Computed values

DFT (r2SCAN) run on InAl2N3 (space group P3m1), neutral Al vacancy (site 4 of 4), 48-atom cell finished: average outward displacement of the defect's nearest neighbors = 0.241 Å, largest atomic shift in the host crystal = 0.253 Å
vdW-DF2 run on B2 CoTi, (110)-oriented surface, film 8.4 angstroms in thickness finished: magnetization M = 0.1 Bohr magnetons per atom
DFT (PBEsol) run on tin (Sn), film with its surfaces parallel to the (001) planes, ≈9 Å thick, Sn → Bi substitution at the outermost Sn sites finished: nearest-neighbor distance averaged over all atoms = 2.996 Å, vertical height h between the lowest and highest atoms = 7.895 Å, separation between a replacement atom and the closest atom in the rest of the thin film = 3.042 Å
DFT (PBEsol) run on Pb3BaHF7 (space group Amm2) finished: ρ_calc = 7.039 g/cc, nearest-neighbor distance averaged over all atoms = 2.478 Å, unit-cell edge length a = 4.260 Å, length of lattice vector b = 8.303 Å, unit cell dimension c = 11.91 Å, mean bond length at the Pb site for 8-fold coordination = 2.556 Å
DFT (r2SCAN) run on B2 PdCu (space group Pm-3m), (110) surface, 6.3 Å film finished: specific surface energy = 1.7 J/m^2
DFT (r2SCAN) run on AuCuSb (space group Pmm2), (010) surface, 14.7 Å film (remark: doubtful: it includes the strain energy of another functional's geometry) finished: specific surface energy = 0.6 J/m^2
DFT (PBE) run on MoSi2-type Au2Al, (110)-oriented surface, film 7.0 angstroms in thickness finished: workfunction = 4.7 eV
SevenNet-l3i5 (machine-learned potential) run on HfPb2Si3N8 (space group Pm) finished: frequency of the highest optical mode at Γ in the computed cell = 919.6 cm-1
PET-OMAD-S (machine-learned potential) run on B2 rubidium bromide finished: V/N = 34 Å3/atom; vs experimental value: RbBr (Fm-3m): volume = 40.65 Å³/atom (diffraction)
optB88-vdW run on ordered LiCl0.75Br0.25 (space group C2/m), neutral Br self-interstitial, biaxially strained by +3% in the (001) plane ({311} in cubic notation), cell of 32 atoms finished: net magnetic moment of the simulation cell (spin only) = 1 μ_B, largest single-site spin moment (m_max) = 0.365 μ_B
DFT (PBEsol) run on Y2CoAgBi2 (space group R3m) finished: VRH shear modulus G = 40.83 GPa, VRH Young's modulus = 104.6 GPa, elastic constant C11 = 130.0 GPa, elastic constant C12 = 56.66 GPa, elastic constant C13 = 53.16 GPa, elastic constant C33 = 129.5 GPa
optB86b-vdW run on Al2Cu, film with its surfaces parallel to the (001) planes, parent-cubic {111} orientation, thickness of about 13 Å, with replacement of the outermost copper by rhodium finished: calculated E_gap = 0.0 eV
DFT (PBE) run on magnesium niobate (MgNb2O6) (space group P-421m) finished: V/N = 12 Å3/atom; vs experimental value: MgNb2O6 (Pbcn): volume = 11.31 Å³/atom (diffraction)
HSE06@PBE run on rock-salt magnesium selenide (space group Fm-3m), (001)-oriented surface, film 8.2 angstroms in thickness finished: calculated direct band gap = 3.215 eV; vs experimental value: bulk MgSe (zinc blende, F-43m): band gap = 4.05 eV (300 K)
DFT (PBE) run on VSi3C4 (space group P3m1) finished: mean density of states in a window of roughly ±0.2 eV centred on EF = 0.257 states/eV per atom, spin polarization near EF = -20.72 %, largest single-site spin moment (m_max) = 0.380 μ_B
DFT (LDA) run on CdFeBr4 (space group C2/m), 2D form, 2 layers thick finished: workfunction = 5.3 eV
DFT (PBEsol) run on orthorhombic platinum silicide, Al replacing Si, doped with 6.25% aluminum finished: unit-cell edge length a = 5.567 Å, length of lattice vector b = 3.613 Å, unit cell dimension c = 5.931 Å, doped-site bond distance d_avg, averaged over the 8 nearest neighbours = 2.634 Å, relative change in mean atomic volume = 0.111 %
DFT (PBEsol) run on CoNiAs2 (space group P-3m1), (11-20) surface, 3.6 Å film finished: mean density of states in a window of roughly ±0.2 eV centred on EF = 0.555 states/eV per atom
PBE0@PBE run on α-lithium aluminate (space group R-3m), (11-20)-oriented surface, film 8.4 angstroms in thickness finished: calculated E_gap = 5.9 eV
SevenNet-0 (machine-learned potential) run on Ta2AsP (space group Imm2), (010) surface, 5.1 Å film finished: specific surface energy = 1.9 J/m^2
DFT (PBE) run on Co2AlFe (space group P4/mmm) finished: magnetization M = 1.2 Bohr magnetons per atom; vs experimental value: Co2AlFe (Heusler, Fm-3m): saturation moment per atom = 1.3 μB
DFT (LDA) run on ordered InTe0.5Se0.5 (space group P63mc), 2D form, 1-layer-thick film finished: mh* (harmonic average over directions) = 0.213 m₀
DFT (LDA) run on ZrPtS2Te2 (space group Pm), 2D form, 2 layers thick (remark: doubtful) finished: workfunction = 4.7 eV
DFT (PBE) run on Zn4Te3Se (space group P-43m) finished: ΔHf = -0.5 eV per atom
DFT (PBE) run on tetragonal lanthanum oxychloride, (100)-oriented surface, film 4.1 angstroms in thickness finished: ionization potential = 6.9 eV
DFT (PBE) run on ordered Mg0.5Zn0.5O (space group P3m1), (11-20)-oriented surface, film 9.8 angstroms in thickness finished: calculated E_gap = 2.2 eV; vs experimental value: Mg0.5Zn0.5O (alloy): band gap = 4.5 eV (film)
DFT (r2SCAN) run on ordered W0.25Mo0.75Se0.5Te1.5, neutral W on the Te site (site 5 of 6) in a sheet, 24-site supercell (remark: doubtful) finished: workfunction = 5.1 eV
HSE06@PBE run on SnS2 (space group Fd-3m), (001) surface, 10.4 Å film finished: ionization potential = 6.6 eV; vs experimental value: SnS2 (2H polytype, hexagonal layered, P-3m1): ionisation energy = 6.44 eV (single crystal, (001) face, 300 K, XPS valence band and secondary electron cut-off)
DFT (LDA) run on lutetium scandate (LuScO3) (space group P3m1) finished: V/N = 11 Å3/atom
DFT (PBEsol) run on Rh3Co7 (space group P3m1) finished: ΔHf = 0.1 eV per atom
DFT (PBE) run on ZrTa4C5 (space group C2/m), neutral Ta monovacancy (site 2 of 2), 30-site supercell finished: average outward displacement of the defect's nearest neighbors = 0.066 Å, largest atomic shift in the host crystal = 0.086 Å
DFT (PBE) run on CsCrCl3 (space group C2/m), (010) surface, 14.2 Å film (remark: not the ground state) finished: workfunction = 3.5 eV